First-principles data

With PBE+D3(BJ), we obtain for a sheet of monoclinic Ga6S2Se3Te (Cm, monoclinic) (1L) (remark: doubtful) an ionization potential of 5.94 eV. With DFT (LDA), we obtain for the (11-20) surface of PbSnSTe (R3m) (8.8 Å film) an ionization potential of 4.75 eV. With DFT-HSE06, we obtain for a sheet of GeI8Pb3 an ionization potential of 6.65 eV. With HSE06@PBE, we obtain for the point defect v_Te^{×} (next to 1 Te and 2 Zr) in a sheet of Te5Zr (supercell of 36 atoms) (remark: doubtful: the k-points may have missed a band edge, or a crossing of bands) an ionization potential of 4.57 eV. Calculations on the (010) surface of orthorhombic SSn (Pnma, orthorhombic) (slab thickness = 6.0 Å) with HSE06@PBE yield an ionization potential of 5.21 eV. As measured, SSn (Pnma) has an ionisation energy of 4.71 eV (single crystal, 300 K, XPS). Calculations on a sheet of monoclinic S3SeW2 (P2/m, monoclinic) (4 monolayers) with rev-vdW-DF2 yield an ionization potential of 5.03 eV. With DFT-PBEsol, we obtain for the (100) surface of monoclinic InO3Sc (C2/m, monoclinic) (slab thickness = 11.5 Å) an ionization potential of 6.19 eV. With PBEsol+D3(BJ), we obtain for the (110) surface of diamond cubic Sn (7.0 Å film with H-terminated surfaces) an ionization potential of 4.56 eV. With DFT-PBE, we obtain for the point defect v_Bi^{×} (site 3 of 3) in a sheet of Bi3S6Sb (supercell of 30 atoms) (remark: doubtful) an ionization potential of 5.47 eV. With DFT-PBE, we obtain for the (11-20) surface of NaNbO3 (R3c) (8.2 Å film) an ionization potential of 7.16 eV. Calculations on a sheet of monoclinic S3SeTi2 (Cm, monoclinic) (2 monolayers) with DFT (LDA) (remark: doubtful) yield an ionization potential of 6.08 eV. With optB88-vdW, we obtain for the (11-20) surface of rhombohedral As5Ga3In2 (R3m, rhombohedral) (slab thickness = 6.2 Å) an ionization potential of 4.98 eV. With DFT-r2SCAN, we obtain for the (110) surface of rocksalt ClK (Fm-3m, cubic) (slab thickness = 11.3 Å) an ionization potential of 6.05 eV. When ClK (Fm-3m) is measured, the ionisation energy is 8.6 eV (slow-electron absorption). With DFT-PBE, we obtain for the (010) surface of orthorhombic O2Ti (Pnma, orthorhombic) (slab thickness = 5.7 Å) an ionization potential of 7.80 eV. In experiments on O2Ti (anatase, I41/amd), the ionisation energy is 7.3 eV (valence band maximum relative to vacuum). With HSEsol, we obtain for the (100) surface of HgCd2SeTe2 (I-4m2) (9.2 Å film) an ionization potential of 5.79 eV. With DFT-PBE, we obtain for the (11-20) surface of BeZnS2 (R3m) (3.6 Å film) an ionization potential of 6.45 eV. Calculations on the (110) surface of zincblende CdTe (slab thickness = 13.8 Å) with DFT-r2SCAN yield an ionization potential of 5.49 eV. Experiment gives it an ionisation energy of 5.8 eV ((110) face). With DFT (LDA), we obtain for a sheet of trigonal GaInSe2 (P-3m1, trigonal) (1L) (remark: doubtful) an ionization potential of 6.23 eV. With DFT (LDA), we obtain for the (100) surface of tetragonal Cl2MgNa4Te2 (I4/mmm, tetragonal) (slab thickness = 5.9 Å) an ionization potential of 4.95 eV. With PBE+D4, we obtain for the (11-20) surface of trigonal AlAs3Ga2 (P3m1, trigonal) (slab thickness = 10.2 Å) an ionization potential of 4.92 eV. Calculations on the (010) surface of YScInN3 (Imm2) (9.5 Å film) with DFT-PBE yield an ionization potential of 3.88 eV. Calculations on the (11-20) surface of trigonal AsIn3Sb2 (P3m1, trigonal) (slab thickness = 6.8 Å) with DFT-PBE yield an ionization potential of 4.69 eV. With DFT-PBEsol, we obtain for the (100) surface of orthorhombic HfO2 (Pca21, orthorhombic) (slab thickness = 5.2 Å) an ionization potential of 7.44 eV. With HSEsol, we obtain for the (0001) surface of β-N4Si3 (slab thickness = 4.4 Å) an ionization potential of 6.68 eV.